- YMoO₃ [Pnma, #62]: r2SCAN+U K_0 186 GPa
- MnGa [P2₁, #4]: r2SCAN K_0 77 GPa
- MgGa₂SiAs₄ [I4̄2m, #121]: r2SCAN+rVV10 K_0 71 GPa
- Ti₂GaN [P6₃/mmc, #194]: r2SCAN K_0 172 GPa; vs experiment: bulk modulus = 189 GPa (powder, synchrotron XRD in a diamond anvil cell to 50 GPa)
- EuCo₂C₂ [I4/mmm, #139]: r2SCAN K_0 157 GPa
- Y₂CuFeO₅ [Pmn2₁, #31]: r2SCAN+U K_0 143 GPa
- Mn2HfSe4 [Cmmm]: r2SCAN K_0 52 GPa
- Tm₂Cr₂O₇ [Cm, #8]: r2SCAN+U K_0 142 GPa
- Cs₃RbPb₂Sn₂ [Ibca, #73]: r2SCAN+rVV10 K_0 13 GPa
- ZrO₂ [P3, #143]: r2SCAN K_0 172 GPa; vs experiment: ZrO2 (P21/c): bulk modulus = 159 GPa (powder, 298 K, synchrotron X-ray diffraction under hydrostatic pressure)
- MgSnN₂ [R3̄m, #166]: r2SCAN K_0 178 GPa
- YThCoC2 [I4mm]: r2SCAN K_0 124 GPa